formula; symmetry; case; functional; remark; result; lab value
VMo2N3; R32, No. 155; -; HSE06; -; bulk modulus 394 GPa; -
Ga2Al2As3Sb; C2, No. 5; -3% isotropic strain within the (001) plane; HSE06; -; volume 23.5 Å³/atom; -
Zn3Al; Pm-3m, No. 221; -; r²SCAN; -; "density of states within about 0.2 eV of the Fermi level 0.284 states/eV per atom; mean Fermi velocity 14.01 10⁵ m/s; Drude plasma energy (mean over directions) 11.55 eV; resistivity times mean free path, ρλ (mean over directions) 6.143 10⁻¹⁶ Ω m²"; -
La2AgSn3; Cm, No. 8; -; GGA-PBEsol; -; "longitudinal speed of sound in a polycrystal 3.791 km/s; transverse speed of sound in a polycrystal 2.066 km/s; elastic Debye temperature 230.3 K"; -
Sn3Si7; I-4m2, No. 119; -1% isotropic strain within the (001) plane; r²SCAN; -; volume 23.7 Å³/atom; -
Ge4CuSSe4; R3m, No. 160; -; HSE06; -; formation energy -0.16 eV/atom; -
B2NP; Pmn2_1, No. 31; -; GGA-PBEsol; -; "lowest optical phonon at the zone centre (negative if imaginary) 205.4 cm⁻¹; mean lattice thermal conductivity at 300 K 81.39 W/(m K); mean lattice thermal conductivity at 300 K with a single isotope of each element 86.53 W/(m K)"; -
Sr3Sc2O5S; P4/mmm, No. 123; (001)-plane biaxial strain: +2.25%, cell clamped out of plane; r²SCAN; -; computed band gap 3.83 eV; -
Rb3LuBr5Cl; P1; -; GGA-PBEsol; -; bulk modulus 13 GPa; -
Cu3Ag; P-6m2, No. 187; -; PET-MAD-S 1.6 (machine-learned potential); without LO-TO splitting; highest zone-center phonon 238 cm-1; -
Ga2AlBN4; P-42m, No. 111; -0.75% isotropic strain within the (001) plane; PBEsol+D3; -; volume 9.6 Å³/atom; -
NaBC; P6_3/mmc, No. 194; (0001)-plane biaxial strain: +3%, cell clamped out of plane; r²SCAN+D3(BJ)-ATM; without LO-TO splitting; highest zone-center phonon 951 cm-1; -
NbPtTl; F-43m, No. 216; -; GGA-PBEsol; without LO-TO splitting; highest zone-center phonon 180 cm-1; -
LaIn; Imma, No. 74; -; SCAN+rVV10; -; "density of states within about 0.2 eV of the Fermi level 0.460 states/eV per atom; mean Fermi velocity 5.053 10⁵ m/s"; -
Ga5As2Sb3; R3m, No. 160; -; r²SCAN+SOC; -; formation energy -0.29 eV/atom; -
P4Se3O4; Amm2, No. 38; -; r²SCAN; -; density of states within about 0.4 eV of the Fermi level 0.318 states/eV per atom; -
CuC4N2H4Cl2; C2/m; -; r²SCAN+D3(BJ); -; volume 11.3 Å³/atom; volume 11.66 Å³/atom (293 K, diffraction)
YLuV2Se8; I-4, No. 82; +1.5% isotropic strain within the (001) plane; TM; -; computed band gap 0.24 eV; -
HfTiNi6; Cmmm, No. 65; -; HSE06; without LO-TO splitting; highest zone-center phonon 252 cm-1; -
Pt3MgO6; Cmmm, No. 65; -; r²SCAN; -; "density 10.46 g/cm³; mean distance to the nearest neighbour 2.013 Å; lattice constant a 7.094 Å; lattice constant b 9.910 Å; lattice constant c 3.187 Å; mean distance from the Mg site to its 8 nearest neighbours 2.282 Å"; -
In4SbP3; Pm-3m, No. 221; -; GFN1-xTB (tight binding); -; volume 21.0 Å³/atom; -
Ag4HfTe3S; Cm, No. 8; -; LDA; -; electron effective mass 0.27 m_e; -
KAuTe; F-43m, No. 216; -; GGA-PBEsol; -; volume 28.3 Å³/atom; KAuTe (P63/mmc): volume 30.36 Å³/atom (diffraction)
MoSeTe; P-3m1, No. 164; -; HSE06; -; computed band gap 0.00 eV; -